Simulation summary

At the r²SCAN level, HfCrCSi (space group R3m) (at 6 GPa) shows a volume of 12.7 Å³ per atom. At the GGA-PBEsol level, Ga1 In1 N3 Sc1 (space group No. 156) (-2.4% (10-10) biaxial strain) shows a volume of 10.7 Å³ per atom. At the PET-OMat-S (machine-learned potential) level, C15 ZrZn2 (-3% [001] uniaxial strain) shows a volume of 16.7 Å³ per atom. As measured, unstrained ZrZn2 (Fd-3m) has a volume of 16.86 Å³/atom (diffraction). At the PBE+D3(BJ) level, W3MoSe4Te4 (space group Pmm2) (-2% uniaxial strain along [001]) shows a volume of 21.8 Å³ per atom. At the GGA-PBE level, ordered PbS0.2Te0.8 (space group No. 139) shows a volume of 33.9 Å³ per atom. According to r²SCAN, V2H (divanadium hydride) (space group No. 141) has a volume of 9.5 Å³ per atom. According to DFT-LDA, Br1 Cl5 Cs1 In2 Rb1 (space group No. 44) has a volume of 31.1 Å³ per atom. According to PBE+D3(BJ), Bi5 Sb1 Se4 Te5 (space group No. 8) (-2.4% (001) biaxial strain) has a volume of 30.3 Å³ per atom. At the rVV10 level, ordered W0.25Mo0.75O3 (space group No. 6) (-2.4% (001) biaxial strain) shows a volume of 12.8 Å³ per atom. At the PBE+D3(BJ) level, ZrTe2 (zirconium ditelluride) (space group No. 164) (-2% (0001) biaxial strain) shows a volume of 27.2 Å³ per atom. At the r²SCAN level, CaMg2N2 (calcium magnesium nitride) (space group No. 164) shows a volume of 13.1 Å³ per atom. According to MACE-MPA-0 (machine-learned potential), Al2 Bi2 Ga3 Sb3 (space group No. 160) has a volume of 31.2 Å³ per atom.